K2Ti2O5 (space group C2/m) by r²SCAN+D3(BJ) => computed lowest direct bandgap 3.815 eV
K2 Na2 O1 Se1 (space group P4mm), +1.6% biaxial (100) strain at constant perpendicular cell length by DD-r²SCANH => computed lowest direct bandgap 3.975 eV
Ag2 Ba1 S2 Se1 Sr1 (space group Cm), under 1 GPa by HSE06 => computed lowest direct bandgap 1.984 eV
In5 P4 Sb1 (space group I-4m2) by HISS => computed lowest direct bandgap 1.027 eV
LuScN2 (space group Cmmm) by HSE06 => computed lowest direct bandgap 0.908 eV
As2 B3 Sb1 (space group P3m1), -0.75% equibiaxial strain in (10-10) by GW (G0W0 from r²SCAN) => computed lowest direct bandgap 2.329 eV
Al4 In1 P5 (space group Imm2), under +6.75% shear between [100] and [001] by HSE06 => computed lowest direct bandgap 2.094 eV
Ag2 Cs1 Rb1 Te2 (space group P-3m1) by DD-r²SCANH => computed lowest direct bandgap 1.329 eV
Pb4 S1 Se3 (space group R3m) by SCAN => computed lowest direct bandgap 1.525 eV
Al1 Br1 S1 (space group C2/m) by DD-r²SCANH => computed lowest direct bandgap 5.496 eV
Br6 Cs1 Hg1 Y1 (space group P312), under 2 GPa by evGW@r²SCAN => computed lowest direct bandgap 4.597 eV
Cd1 S1 Te2 Zn2 (space group I-4m2), -1.5% [001] uniaxial strain by HSE06 => computed lowest direct bandgap 1.757 eV, strain energy 0.723 meV per atom, uniaxial stress σ (positive in tension) -0.548 GPa
FrAsN2 (space group Fd-3m) by HSE06 => computed lowest direct bandgap 1.174 eV
Al1 Cu2 In1 S2 Se2 (space group C2) by revTPSS => computed lowest direct bandgap 0.679 eV
N4 W1 Zn3 (space group I-42m) by HSEsol => computed lowest direct bandgap 3.408 eV
Se2 Sn1 Te2 Zn2 (space group P2), under 6 GPa by HSE06 => computed lowest direct bandgap 0.491 eV
N4 Si1 Sn1 Zn2 (space group I-4), +1% equibiaxial strain in (001) by r²SCAN+D3(BJ) => computed lowest direct bandgap 1.996 eV
As1 Au1 Sr2 (space group Fm-3m) by PBEsol => computed lowest direct bandgap 0.752 eV
Sb2 Se2 Te1 (space group R3m) by EV93 => computed lowest direct bandgap 0.519 eV
As1 Cs4 Na2 P1 (space group P-6m2) by r²SCAN+D3(BJ) => computed lowest direct bandgap 0.759 eV
C1 Si1 (space group Imm2), +3% equibiaxial strain in (001) by PBEsol (remark: doubtful: the gap is so narrow that the bands may be crossed or inverted) => computed lowest direct bandgap 1.271 eV [experimental value: unstrained C1 Si1 (3C, F-43m): smallest direct gap = 6.0 eV (298 K)]
H6 K1 Lu1 Ru1 (space group F-43m) by PBEsol => computed lowest direct bandgap 2.350 eV
Cd4HgTe5 (space group R3m) by LAK => computed lowest direct bandgap 0.671 eV [experimental value: Cd4HgTe5 (alloy, F-43m): band gap = 1.05 eV (300 K, optical transmission)]
As1 S3 Sb1 (space group Pmn2_1) by mTASK => computed lowest direct bandgap 1.664 eV
Ag1 Cu1 S1 Si1 Te3 Zn1 (space group P1), -0.8% equibiaxial strain in (001) by PBEsol0 (remark: doubtful: the k-points may have missed a band edge, or a crossing of bands) => computed lowest direct bandgap 1.745 eV
Bi1 O3 Sc1 (space group Cc), +3% equibiaxial strain in (001) by HSE06 => computed lowest direct bandgap 4.283 eV, strain energy 12.16 meV per atom, average in-plane normal stress (+ tensile, − compressive) 4.526 GPa
F6 Rb1 Ta1 (space group Fm-3m), +3% [111] uniaxial strain, lateral dimensions fixed by MN12-L => computed lowest direct bandgap 7.585 eV
Fr1 Lu1 Se2 (space group P6_3/mmc) by optB86b-vdW => computed lowest direct bandgap 1.846 eV
Al1 In1 S5 Te1 (space group P1), keeping the InGaTeS5 lattice by HSE06 => computed lowest direct bandgap 3.137 eV
Ba2 H4 Pt1 (space group I4/mmm) by HSE06 => computed lowest direct bandgap 2.547 eV
Ca4 Ge3 Hf1 O12 (space group P-1) by DD-RSH-CAM => computed lowest direct bandgap 6.629 eV
Mg6CdZnO8 (space group P4/mmm) by PBEsol => computed lowest direct bandgap 3.209 eV